Calculated properties

[HSE06] GaHg2AgSe3S (space group Cm): V/N = 26.4 A^3/atom
[r²SCAN] perovskite FeSrO3, +4.5% uniaxial strain along [001]: V/N = 11.4 A^3/atom
[HSE06] Ga4In3PAs6 (space group Cm): V/N = 24.8 A^3/atom
[rVV10] RhO2F6 (space group P-1): V/N = 13.4 A^3/atom; vs experiment: volume 12.90 Å³/atom (diffraction)
[PBEsol] Sr2SSe (space group R3m): V/N = 28.4 A^3/atom
[LDA] double perovskite TaAlSr2O6 (space group Fm-3m): V/N = 11.3 A^3/atom
[GFN1-xTB (tight binding)] InGa2Al3P6 (space group P-4m2), at 0.5 GPa: V/N = 22.2 A^3/atom
[LAK] Ni4HfMg (space group F-43m): V/N = 13.5 A^3/atom